Ba$_2$Cd$_4$Si$_3$GeO$_{14}$ (#6) / GGA-PBEsol / computed direct band gap 2.528 eV
cubic BaTiO3 (Pm-3m), +3% shear strain between [001] and [110] / WC / computed direct band gap 1.739 eV [lab value: unstrained BaTiO3 (Pm-3m): band gap = 3.41 eV (thermal gap from high-temperature equilibrium conductivity (above 600 C), conductivity minimum vs PO2)]
C4H10N2O4 (Pccn), -2% biaxial strain in the (010) plane / r2SCAN+D3(BJ) / computed direct band gap 5.676 eV
C$_{10}$H$_7$Br$_2$NO$_3$S (#2) / HSE06+D3 / computed direct band gap 3.798 eV
Sr$_3$WO$_6$ (#12), under biaxial strain of -1% in the (010) plane / r2SCAN0 / computed direct band gap 5.679 eV
Ge$_3$SeTe$_2$ (#139) / GGA-PBEsol (remark: doubtful: the gap is so narrow that the bands may be crossed or inverted) / computed direct band gap 0.050 eV
alpha-NbO$_2$ / HSE / computed direct band gap 1.604 eV
GaAlBP$_3$ (#8), at the lattice parameters of GaAlBAs$_3$ / HSE03 / computed direct band gap 1.923 eV / m$_h$* (harmonic average over directions) 0.260 m₀
RbLa$_2$TlSe$_4$ (#187) / HSE12s / computed direct band gap 3.185 eV / m$_h$* (harmonic average over directions) 0.990 m₀
Na2SiMoN4 (I-4), +4.5% biaxial strain in the (001) plane, other dimensions held / HISS / computed direct band gap 4.029 eV / m$_h$* (harmonic average over directions) 1.689 m₀
LiGeBiSe$_3$ (#156) / MS2 / computed direct band gap 0.952 eV
hexagonal WO3 (P6/mmm), +1.12% shear strain between [1-100] and [0001] / DD-PBE0 / computed direct band gap 2.285 eV [lab value: unstrained WO3 (P21/c): smallest direct gap = 3.5 eV (direct optical gap, photoelectrochemical)]
C10H10O4Te2 (P-1) / evGW0@r2SCAN / computed direct band gap 5.211 eV
Ta$_2$PdS$_6$ (#12), under biaxial strain of +0.75% in the (001) plane / HSE06+D3(BJ) (remark: doubtful) / computed direct band gap 0.778 eV
C$_8$H$_2$F$_4$O$_4$ (#12) / HSEsol / computed direct band gap 5.199 eV
Ga2BPAs2 (Imm2), +3% biaxial strain in the (001) plane, other dimensions held / TASK / computed direct band gap 1.202 eV
rhombohedral LaOF / DD-r2SCANH / computed direct band gap 7.011 eV
S2As2O9 (P21/c), at 1.5 GPa / HSE06+D3(BJ) / computed direct band gap 6.133 eV
4H-SnS$_2$, external pressure of 2 GPa / HSE06+D3(BJ) / computed direct band gap 2.315 eV / median energy of optical transitions 6.572 eV [lab value: SnS2 (CdI2 type, P-3m1) at ambient pressure: smallest direct gap = 2.88 eV (single crystal, forbidden direct transitions, optical absorption)]
SeS (#1), under biaxial strain of +2% in the (001) plane / HSE06+D3 / computed direct band gap 3.146 eV / strain energy E$_s$ 0.512 meV/atom / direction-averaged in-plane stress σ$_{ip}$ (positive for tension) 0.210 GPa
CsGa$_5$S$_8$ (#12) / HSE / computed direct band gap 2.837 eV
BaSiO$_3$ (#19), under biaxial strain of -2.4% in the (100) plane / HSE / computed direct band gap 6.551 eV
Rb$_6$O$_2$ClBr (#65), at the lattice parameters of K$_6$O$_2$ClBr / TASK / computed direct band gap 3.302 eV
HfRuCl$_6$ (#162) / r²SCAN / computed direct band gap 2.008 eV
ordered Ge$_{1.5}$Si$_{1.5}$N$_4$ (#146), +3% strain applied along the [0001] axis / r²SCAN / computed direct band gap 3.375 eV
HfZr$_2$Ti$_2$O$_{10}$ (#160) / GGA-PBEsol / computed direct band gap 1.817 eV
C$_6$H$_{16}$O$_{14}$ (#2), external pressure of 0.5 GPa / HLE16 / computed direct band gap 6.683 eV
K$_3$SbO$_4$ (#44) / HSE / computed direct band gap 3.910 eV / m$_h$* (harmonic average over directions) 3.378 m₀
KLuO$_2$ (#194), external pressure of 5 GPa / HSE / computed direct band gap 5.719 eV
β-Ga$_2$Se$_3$, uniaxial [001] strain of +2%, laterally clamped / HSE / computed direct band gap 2.088 eV [lab value: unstrained Ga2Se3 (β, Cc): band gap = 1.98 eV (300 K, electrical)]
AgAlSe$_2$ (#33) / TM / computed direct band gap 1.605 eV [lab value: AgAlSe2 (I-42d): band gap = 2.55 eV]
ZnV$_2$O$_6$ (#38) / B3PW91 / computed direct band gap 3.629 eV [lab value: ZnV2O6 (C2/m): smallest direct gap = 2.6 eV (powder, diffuse reflectance)]